Computed values

Task: estimate the DFT-PBE result for CrW2 in No. 164.
Answer: DOS within ~0.2 eV of EF 0.909 states/eV per atom

Task: estimate the BKS (force field) result for low cristobalite (silica).
Answer: mean atomic volume 13 Å3/atom
When it is measured, the volume is 14.27 Å³/atom (diffraction).

Task: estimate the DFT-PBE result for polar orthorhombic zirconia (+3% biaxial strain in the (100) plane, other dimensions held).
Answer: lowest zone-center optical phonon frequency (negative if imaginary) 107.5 1/cm, direction-averaged optical dielectric constant 5.489 and zero-frequency electronic refractive index (directional average) 2.343
Experiment gives unstrained ZrO2 (cubic, Fm-3m) a refractive index of 2.15 (gemstone cubic zirconia). Experiment gives unstrained ZrO2 (phase not stated) an electronic permittivity of 4.8 (refractive index squared).

Task: estimate the r2SCAN+D3(BJ) result for GaTlPAs in No. 156 (remark: doubtful).
Answer: DOS within ~0.2 eV of EF 0.018 states/eV per atom

Q: What does LAK give for Ba2ZrTiO6 in P4/mmm (+1% uniaxial strain along [110])?
A: The theoretical band-gap energy is 2.8 eV.
In the lab, unstrained Ba2ZrTiO6 (alloy, Pm-3m) shows a band gap of 3.3 eV (diffuse reflectance).

Q: What does DFT (LDA) give for a free-standing 2D crystal of MoSe2 (molybdenum diselenide) (+1.5% biaxial strain in its plane)?
A: The electron affinity χ is 4.4 eV.

Task: estimate the DFT-PBE result for LaB6 (lanthanum hexaboride) in No. 221.
Answer: ΔHf -0.5 eV per atom
In the lab, it shows a formation enthalpy of -400 kJ/mol, or -0.592 eV/atom (cubic hexaboride).

Task: estimate the PBE+D3(BJ) result for ordered WS0.75Se1.25 in No. 8 (+1.5% biaxial strain in the (100) plane, other dimensions held) (remark: doubtful).
Answer: electron effective mass 0.52 mₑ

Q: What does PBE+U give for Fe2LiK3F9 in No. 123?
A: The maximum local spin moment is 4.150 μ_B.

Task: estimate the WC result for Cu2La in No. 191 (at 2 GPa).
Answer: mean atomic volume 19 Å3/atom
Experiment gives Cu2La (P6/mmm) at ambient pressure a volume of 20.76 Å³/atom (diffraction).

Task: estimate the PET-OMat-S (machine-learned potential) result for Hf4CN3 in No. 166 (+3% uniaxial strain along [0001]).
Answer: strain energy per atom 10.82 meV per atom and stress along the uniaxial loading direction (positive for tension) 9.774 GPa

Q: What does rigid-ion Morse (force field) give for sillimanite (Al2SiO5) in No. 62 (+1% uniaxial strain along [001])?
A: The mean atomic volume is 10 Å3/atom.
Experiment gives unstrained Al2SiO5 (Pnma) a volume of 10.37 Å³/atom (diffraction).

Task: estimate the SevenNet-l3i5 (machine-learned potential) result for ZrSnPb2O6 in No. 123.
Answer: lowest zone-center optical phonon frequency (negative if imaginary) -117.4 1/cm

Q: What does DFT-PBEsol give for ZnCaSeTe in No. 160 (at 6 GPa)?
A: The mean atomic volume is 22 Å3/atom.

Task: estimate the DFT-PBEsol result for SnCo2Zr in No. 225 (on the lattice of TiCo2Sn).
Answer: Debye temperature (elastic) 453.0 K

Task: estimate the DFT-PBE result for rutile germanium dioxide (at 4.5 GPa).
Answer: electron effective mass 0.22 mₑ